compound; space group; system; experimental value; theory; remark; result
trigonal Ni2O6Sr; No. 162; -; -; r2SCAN; -; net magnetization 0.2 Bohr magnetons per atom
monoclinic F3In2; No. 12; +0.75% biaxial strain in the (001) plane; -; SevenNet-l3i5 (machine-learned potential); -; volume 20 A^3/atom
trigonal NbS2Se2Sn; No. 164; -; -; PBEsol+DMFT; -; "largest long-lived d-shell local moment in the paramagnetic state 0.209 Bohr magnetons; maximum equal-time d-shell moment 1.716 Bohr magnetons; quasiparticle mass enhancement 1/Z 1.155"
tetragonal HgMg2Ti; No. 123; -; -; r2SCAN; -; "C13 53.28 GPa; C33 106.9 GPa; C44 58.20 GPa; ν (Hill average) 0.291"
BaCr2O5; Pmmn; +4.5% uniaxial strain along [001]; -; HSE06; -; "calculated lowest direct bandgap 2.814 eV; energy difference ΔE with respect to the unstrained lattice 4.607 meV atom⁻¹; applied uniaxial stress (σ > 0 for tension) 2.374 GPa"
monoclinic C6MoSi2Ta2W; No. 8; +1.2% biaxial strain in the (001) plane; -; r2SCAN+D3(BJ)-ATM; -; "density of states within about 0.4 eV of the Fermi energy 0.380 states/eV per atom; energy difference ΔE with respect to the unstrained lattice 4.148 meV atom⁻¹; half-trace of the in-plane stress tensor (compression negative) 4.444 GPa"
trigonal Al4Ga3InN8; No. 156; +2.25% uniaxial strain along [0001], other dimensions held; -; HSE06; -; calculated electronic band gap 2.4 eV
Tl2PbBr4; C2/m; -; -; mBEEF; -; calculated electronic band gap 2.8 eV
tetragonal CGe2Sn3; No. 115; -; -; PBEsol; -; density of states within about 0.4 eV of the Fermi energy 0.170 states/eV per atom
AgInTe2; I-42d; -; smallest direct gap 1.12 eV (300 K, absorption); WC; doubtful: the gap is so narrow that the bands may be crossed or inverted; calculated lowest direct bandgap 0.055 eV
Mg4TeSeS10; P-1; at 3 GPa; -; PBEsol+D3(BJ); -; density of states within about 0.4 eV of the Fermi energy 0.224 states/eV per atom
tetragonal O2Sr; No. 139; -; -; PBEsol; -; calculated lowest direct bandgap 2.752 eV
hexagonal GeNi2Y; No. 194; -; -; PBEsol; -; E_f -0.6 eV atom⁻¹
hexagonal AgGe; No. 191; -; -; r2SCAN; -; E_f 0.4 eV atom⁻¹
LiTiRhSn; F-43m; -; -; M06-SX; -; electron effective mass m* 7.28 m0
hexagonal MoO3; No. 191; -; -; HSE06; -; lowest optical-branch frequency at the BZ center (negative for an imaginary mode) -565.0 cm-1
Nb5Cu; P4/mmm; -; -; PBEsol; without LO-TO splitting; highest Γ-point phonon frequency 230 cm-1
monoclinic Al2As2Ga3N3; No. 5; +3% biaxial strain in the (001) plane; -; PBEsol; -; "energy difference ΔE with respect to the unstrained lattice 16.71 meV atom⁻¹; half-trace of the in-plane stress tensor (compression negative) 5.962 GPa"
C8H8OS2; P-1; -; -; r2SCAN+D3(BJ); doubtful; electron effective mass m* 4.46 m0
cubic spinel Ga2O4Zn; -; +0.8% uniaxial strain along [001]; -; r2SCAN; -; "energy difference ΔE with respect to the unstrained lattice 0.308 meV atom⁻¹; applied uniaxial stress (σ > 0 for tension) 1.267 GPa"
tetragonal CaO3Ti; No. 127; -; CaO3Ti (Pnma): volume 11.18 Å³/atom (298 K, diffraction); MACE-MPA-0 (machine-learned potential); -; volume 12 A^3/atom
Re2AlGaSi2; I-4m2; -; -; PET-OMAD-S (machine-learned potential); -; B_0 202 GPa
hexagonal Ag3Ni; No. 194; -; -; r2SCAN; -; "calculated density 10.20 g cm⁻³; mean nearest-neighbour distance 2.757 angstrom; a 5.611 angstrom; c 4.564 angstrom; average nearest-neighbor distance at the 12-coordinate Ni site 2.793 angstrom"
cubic Ni2Ti; No. 227; -; -; PBEsol; -; "calculated density 7.575 g cm⁻³; mean nearest-neighbour distance 2.474 angstrom; a 6.617 angstrom; average nearest-neighbor distance at the 6-coordinate Ni site 2.340 angstrom"
tetragonal In5LaY4; No. 123; -; -; PBEsol; -; volume 26 A^3/atom
trigonal F6Li2W; No. 162; P-31m order with 33% unlike pairs; -; OFR2; doubtful: it includes the strain energy of another functional's geometry; E_f -2.0 eV atom⁻¹
triclinic Cu4Pb4SSe4Te; No. 2; +2.4% biaxial strain in the (100) plane; -; PBEsol; -; "energy difference ΔE with respect to the unstrained lattice 2.980 meV atom⁻¹; half-trace of the in-plane stress tensor (compression negative) 0.821 GPa"
Mo2Co3; P3m1; at 12 GPa; -; PBEsol; -; calculated electronic band gap 0.0 eV
tetragonal CdCrO10Si4; No. 130; -; -; vdW-DF-cx; -; net magnetization 0.2 Bohr magnetons per atom
rhombohedral BiCa3O6; No. 148; -; -; SevenNet-l3i5 (machine-learned potential); -; B_0 82 GPa
tetragonal CoGaMg; No. 129; -; -; PBEsol; -; E_f -0.2 eV atom⁻¹
Cu2Co2TeO6; C2/m; -; -; PET-OMat-S (machine-learned potential); -; volume 12 A^3/atom